Simulation summary

chalcopyrite CuInTe$_2$ | MACE-MPA-0 (machine-learned potential) | volume: 31 Å³/atom; vs experiment: volume 29.33 Å³/atom (diffraction)